Computed values

Task: estimate the PET-OMAD-S (machine-learned potential) result for a sheet of InS (+1.5% uniaxial strain in its plane, at right angles to a shortest lattice vector, other dimensions held) (remark: without LO-TO splitting).
Answer: highest optical phonon frequency at Γ 283 cm^-1

Task: estimate the EAM (force field) result for Co2PtCu (Cm) (remark: without LO-TO splitting).
Answer: highest optical phonon frequency at Γ 286 cm^-1

Task: estimate the SevenNet-l3i5 (machine-learned potential) result for cubic tantalum carbide (remark: without LO-TO splitting).
Answer: highest optical phonon frequency at Γ 495 cm^-1

Q: What does optB88-vdW give for delafossite copper aluminum oxide (R-3m) (remark: without LO-TO splitting)?
A: The highest optical phonon frequency at Γ is 728 cm^-1.
As measured, it has a highest zone-centre phonon of 773 cm⁻¹ (delafossite 3R, powder, 300 K, Raman spectroscopy).

Task: estimate the SCAN result for B32 lithium aluminide (remark: doubtful; without LO-TO splitting).
Answer: highest optical phonon frequency at Γ 305 cm^-1

Q: What does DFT-PBE give for trigonal LiAgClBr (P3m1) (+3% biaxial strain in the (10-10) plane) (remark: without LO-TO splitting)?
A: The highest optical phonon frequency at Γ is 263 cm^-1.

Task: estimate the EAM (force field) result for orthorhombic AlAg (Pmmn) (-1.2% biaxial strain in the (010) plane) (remark: doubtful: it relaxed to a cell whose proportions differ from the given one's by over 8%; without LO-TO splitting).
Answer: highest optical phonon frequency at Γ 263 cm^-1

Task: estimate the MACE-MPA-0 (machine-learned potential) result for monoclinic Al3ScO6 (Cm) (remark: without LO-TO splitting).
Answer: highest optical phonon frequency at Γ 792 cm^-1